First-principles data

BLYP run on BiSb3Te6, 2D form (remark: doubtful: it includes the strain energy of another functional's geometry) finished: E_form = -0.06 eV atom⁻¹
PBEsol run on trigonal S5Se3Zn8 (P3m1, #156) finished: E_form = -0.76 eV atom⁻¹
PBEsol run on cubic Co2Hf (Fd-3m, #227) finished: E_form = -0.41 eV atom⁻¹ [experiment: formation enthalpy -118 kJ/mol (by direct synthesis calorimetry)]
PBE run on trigonal Ca3Co2P4Pt2 (P-3m1, #164) finished: E_form = -0.93 eV atom⁻¹
PBE run on tetragonal ScTaO4 (scandium tantalate) (P-4m2, #115) finished: E_form = -3.03 eV atom⁻¹
r2SCAN run on triclinic Ga8GeO16Sn (P-1, #2) finished: E_form = -2.05 eV atom⁻¹
SevenNet-l3i5 (machine-learned potential) run on monoclinic Cu5In3O4 (C2, #5) finished: E_form = -0.45 eV atom⁻¹
vdW-DF2 run on hexagonal PbSe2Zn (P-6m2, #187) (remark: doubtful: it includes the strain energy of another functional's geometry) finished: E_form = -0.41 eV atom⁻¹
LDA run on trigonal Pt2SSe2Te (P3m1, #156) finished: E_form = -0.04 eV atom⁻¹
r2SCAN run on rhombohedral GaSbSe2Te (R3m, #160) (remark: doubtful: it includes the strain energy of another functional's geometry) finished: E_form = -0.27 eV atom⁻¹
LAK run on monoclinic C2Ge2Si3Sn (Cm, #8) (remark: doubtful: it includes the strain energy of another functional's geometry) finished: E_form = 0.36 eV atom⁻¹
PBE run on NaLaTi2S6 (P4/mmm) finished: E_form = -1.41 eV atom⁻¹
vdW-DF-C09 run on rhombohedral O6Pb2SnTi (R3m, #160) (remark: doubtful: it includes the strain energy of another functional's geometry) finished: E_form = -2.16 eV atom⁻¹
PBEsol run on Zn4SnS6 (Cc) finished: E_form = -0.51 eV atom⁻¹
r2SCAN+rVV10 run on trigonal N2NbTa (P-3m1, #164) (remark: doubtful: it includes the strain energy of another functional's geometry) finished: E_form = -1.39 eV atom⁻¹
SevenNet-0 (machine-learned potential) run on RbMnH3 (Pm-3m) finished: E_form = 0.01 eV atom⁻¹
optB88-vdW run on TaReS3Te (P3m1) finished: E_form = -0.60 eV atom⁻¹
r2SCAN run on HfTaNbC3 (P-3m1), P-3m1 order with 33% unlike pairs (remark: doubtful: it includes the strain energy of another functional's geometry) finished: E_form = -0.86 eV atom⁻¹
PW91 run on B2 CoGa (Pm-3m, #221) finished: E_form = -0.27 eV atom⁻¹ [experiment: formation enthalpy -71 kJ/mol, or -0.37 eV/atom (B2)]
r2SCAN run on monoclinic Au2CoCuSn4 (P2/m, #10) finished: E_form = -0.06 eV atom⁻¹
PBE+D3(BJ) run on monoclinic AsIn4PSb2 (Cm, #8) (remark: doubtful: it includes the strain energy of another functional's geometry) finished: E_form = -0.06 eV atom⁻¹
LDA run on tetragonal Co2FeMn (P4/mmm, #123) (remark: doubtful: it includes the strain energy of another functional's geometry) finished: E_form = 0.13 eV atom⁻¹
SCAN run on monoclinic ZrTiO4 (zirconium titanate) (Pc, #7) (remark: doubtful: it includes the strain energy of another functional's geometry) finished: E_form = -3.62 eV atom⁻¹ [experiment: ZrTiO4 (alloy, Pbcn): formation enthalpy -2024 kJ/mol (298 K, oxide-melt solution calorimetry)]
PBE+U run on orthorhombic Ag2AlF7Fe (Imma, #74) finished: E_form = -2.57 eV atom⁻¹
PBE+D3(BJ) run on SrCaF4 (P4/mmm) (remark: doubtful: it includes the strain energy of another functional's geometry) finished: E_form = -3.96 eV atom⁻¹
r2SCAN+D4 run on rhombohedral Cd4HgSe5 (R3m, #160) (remark: doubtful: it includes the strain energy of another functional's geometry) finished: E_form = -0.63 eV atom⁻¹
MACE-MPA-0 (machine-learned potential) run on trigonal CdSe2Zn (P3m1, #156) finished: E_form = -0.66 eV atom⁻¹
LDA run on tetragonal PbSn4Te5 (I4/mmm, #139) (remark: doubtful: it includes the strain energy of another functional's geometry) finished: E_form = -0.30 eV atom⁻¹
r2SCAN run on CuIn3 (C2/m) (remark: doubtful: it includes the strain energy of another functional's geometry) finished: E_form = 0.08 eV atom⁻¹
PBE run on tetragonal InO6Sn2Ta (P4/mmm, #123) finished: E_form = -1.68 eV atom⁻¹
PBEsol run on triclinic Hf3O8Zr (P1, #1) finished: E_form = -3.66 eV atom⁻¹
rev-vdW-DF2 run on SiC (P-6m2) finished: E_form = 0.24 eV atom⁻¹ [experiment: SiC (cubic, F-43m): formation enthalpy -66.9 kJ/mol, or -0.347 eV/atom (298 K)]